DFT results

At the r2SCAN level, YScAl$_2$N$_4$ (Pmmm, No. 47) shows an enthalpy of formation of -1.4 eV/atom.
At the PBE level, ordered Mg$_{0.25}$Zn$_{0.5}$Hg$_{0.25}$Se (Pmm2, No. 25) shows an enthalpy of formation of -0.7 eV/atom.
According to PET-OMAD-S+D3(BJ) (machine-learned potential), InGaAlP$_3$ (P3m1, No. 156) has an enthalpy of formation of -0.3 eV/atom.
According to PET-MAD-S 1.6 (machine-learned potential), ordered PtGe$_{0.25}$Si$_{0.75}$ (Pm, No. 6) has an enthalpy of formation of -0.6 eV/atom.
At the r2SCAN level, a freestanding sheet of ordered TaMoSe$_{2.5}$S$_{1.5}$ (remark: doubtful: it includes the strain energy of another functional's geometry) shows an enthalpy of formation of -0.9 eV/atom.
At the MACE-MPA-0 (machine-learned potential) level, NbAsI (Cm, No. 8) shows an enthalpy of formation of -0.3 eV/atom.
At the PBE level, PtAu$_3$Bi$_2$Sn$_2$ (P3m1, No. 156) shows an enthalpy of formation of -0.2 eV/atom.
According to PET-OMAD-S (machine-learned potential), monoclinic digallium trisulfide has an enthalpy of formation of -0.7 eV/atom. In the lab, it shows a formation enthalpy of -516.3 kJ/mol (298 K).
At the PET-OMAD-S+D3(BJ) (machine-learned potential) level, ordered KCd$_{0.5}$Zn$_{0.5}$Bi (P$\bar{6}$m2, No. 187) shows an enthalpy of formation of -0.2 eV/atom.
At the PBEsol level, a freestanding sheet of ordered Sn$_{0.5}$Ge$_{0.5}$Bi$_2$Se$_4$ shows an enthalpy of formation of -0.3 eV/atom.
At the r2SCAN+rVV10 level, ordered WS$_{0.8}$Se$_{0.4}$Te$_{0.8}$ (Cm, No. 8) (remark: doubtful: it includes the strain energy of another functional's geometry) shows an enthalpy of formation of -0.5 eV/atom.
According to PBEsol+D3(BJ), aluminium trichloride (C2/m, No. 12) (remark: doubtful: it includes the strain energy of another functional's geometry) has an enthalpy of formation of -1.7 eV/atom. In experiments on AlCl3 (C2/m), the formation enthalpy is -704.3 kJ/mol, or -1.825 eV/atom (298.15 K, evaluated thermochemical table).
At the r2SCAN level, LaTh$_3$Zn$_2$ (Fmm2, No. 42) shows an enthalpy of formation of -0.2 eV/atom.
At the PBEsol level, VCr5Si2 (P-4m2) shows an enthalpy of formation of -0.4 eV/atom.
At the LDA level, Ta$_2$Nb$_2$BC (P$\bar{3}$m1, No. 164) shows an enthalpy of formation of -0.4 eV/atom.
At the r2SCAN+D3(BJ) level, Ga6AlInO12 (P1) (remark: doubtful: it includes the strain energy of another functional's geometry) shows an enthalpy of formation of -2.2 eV/atom.
According to PBE, PdPt3Ge2Si2 (Pm) has an enthalpy of formation of -0.5 eV/atom.
According to PBEsol, Mg$_2$ZnCd$_3$SSe$_5$ (P3m1, No. 156) (remark: doubtful: it includes the strain energy of another functional's geometry) has an enthalpy of formation of -0.8 eV/atom.
At the PBEsol level, NaLiTiMoO6 (R3) shows an enthalpy of formation of -2.4 eV/atom.
According to MACE-MPA-0+D3(BJ) (machine-learned potential), PAsO$_4$ (Pnma, No. 62) has an enthalpy of formation of -1.9 eV/atom.
According to LDA, Pd$_4$Se (P$\bar{4}$2$_1$c, No. 114) (remark: doubtful: it includes the strain energy of another functional's geometry) has an enthalpy of formation of -0.2 eV/atom.
According to PET-MAD-S 1.6+D3(BJ) (machine-learned potential), ZrSn$_3$Se$_7$S (Cm, No. 8) has an enthalpy of formation of -0.7 eV/atom.
At the PBE+D3 level, ordered Mg$_{0.2}$Cd$_{0.8}$O (Cm, No. 8) (remark: doubtful: it includes the strain energy of another functional's geometry) shows an enthalpy of formation of -1.3 eV/atom.
At the vdW-DF level, In4Te2SeS (Pm) (remark: doubtful: it includes the strain energy of another functional's geometry) shows an enthalpy of formation of -0.4 eV/atom.